## HfNi₂Sb (space group P6₃/mmc)
PBEsol results
volume per atom: 15.3 Å3/atom

## LaNiO₃ (space group R3̄c)
PBEsol results
volume per atom: 10.9 Å3/atom
measured: volume = 11.25 Å³/atom (diffraction)

## Ga₂InP₃ (space group P3m1), -2.25% equibiaxial strain in (0001)
r²SCAN results
volume per atom: 21.3 Å3/atom

## ordered Si₀.₅Sn₀.₅ (space group P3m1)
GFN1-xTB (tight binding) results
volume per atom: 27.3 Å3/atom

## CaCl₆PbSn (space group P312)
PBEsol results
volume per atom: 29.2 Å3/atom

## Al₂InO₆Sc (space group P3̄m1)
PBE results
volume per atom: 10.9 Å3/atom

## AlGaN₃Sc (space group P3m1)
PET-MAD-S 1.6 (machine-learned potential) results
volume per atom: 9.6 Å3/atom

## BiNbO₆Rb₂ (space group Fm3̄m)
PBEsol results
volume per atom: 14.0 Å3/atom

## MoN₂Nb (space group P3̄m1), uniaxially strained by -4.5% along [0001]
PET-OMAD-S (machine-learned potential) results
volume per atom: 10.0 Å3/atom

## Sc4YN5 (space group I4/mmm), -1% uniaxial strain along [001]
PET-OMat-S (machine-learned potential) results
volume per atom: 12.2 Å3/atom

## 2H-gallium(II) sulfide, +4.5% equibiaxial strain in (0001)
PBE+D3(BJ) results
volume per atom: 22.9 Å3/atom
measured: unstrained GaS (P63/mmc): volume = 21.57 Å³/atom (diffraction)

## rock-salt BaSe (space group Fm-3m)
r²SCAN results
volume per atom: 36.7 Å3/atom
measured: volume = 35.94 Å³/atom (diffraction)

## BiHNNa (space group R3m)
rev-vdW-DF2 results
volume per atom: 15.8 Å3/atom

## HgCdSTe (space group P3m1)
Stillinger-Weber (force field) results
volume per atom: 29.1 Å3/atom

## Co₂PdSi₆ (space group Immm)
PW91 results
volume per atom: 14.1 Å3/atom

## AgBr₂Cu (space group R3m), uniaxially strained by -1% along [0001]
PBEsol results
volume per atom: 25.1 Å3/atom

## NiPtSi (space group F4̄3m)
LDA results
volume per atom: 13.9 Å3/atom

## Ag₆CrGeS₈ (space group Pm), -2% equibiaxial strain in (010)
PBEsol results
volume per atom: 20.9 Å3/atom

## InLi₃O₂ (space group R3̄m), at p = 7.5 GPa
PET-OMat-S (machine-learned potential) results
volume per atom: 13.7 Å3/atom

## Ti2SeS (space group Imm2), -0.75% biaxial strain in the (100) plane
PBE results
volume per atom: 15.9 Å3/atom

## 3R-gallium selenide
PBE+D3(BJ) results
volume per atom: 24.5 Å3/atom
measured: GaSe (P63/mmc): volume = 24.24 Å³/atom (diffraction)

## Pb2Ge2Se3Te3 (space group Cm)
LDA results
volume per atom: 26.3 Å3/atom

## 3R-copper indium oxide
r²SCAN results
volume per atom: 13.8 Å3/atom
measured: volume = 13.60 Å³/atom (diffraction)

## NiPdSi (space group P6̄2m), uniaxially strained by +1.5% along [0001]
PET-OMat-S (machine-learned potential) results
volume per atom: 12.8 Å3/atom

## ordered HgSe₀.₈Te₀.₂ (space group I4̄m2)
LDA results
volume per atom: 28.2 Å3/atom

## AgInLa₂Sb₄ (space group P4̄m2)
r²SCAN results
volume per atom: 28.2 Å3/atom

## GeFe2O4 (space group Fd-3m)
MACE-MPA-0 (machine-learned potential) results
volume per atom: 11.3 Å3/atom
measured: volume = 10.63 Å³/atom (diffraction)

## ordered Mg₀.₄Hg₀.₆Se (space group Imm2)
SevenNet-l3i5 (machine-learned potential) results
volume per atom: 29.4 Å3/atom

## SnSi2O6 (space group C2)
rigid-ion Morse (force field) results
volume per atom: 14.8 Å3/atom

## Sn2GeSi2 (space group Imm2), +2.4% uniaxial strain along [100]
PBEsol results
volume per atom: 26.2 Å3/atom

## Ba₂CaReS₆ (space group I4/m), uniaxially strained by -3% along [001]
PET-OMAD-S (machine-learned potential) results
volume per atom: 23.7 Å3/atom

## GeMg₆SiSn (space group Imm2), +1.6% equibiaxial strain in (010)
PET-OMat-S (machine-learned potential) results
volume per atom: 23.7 Å3/atom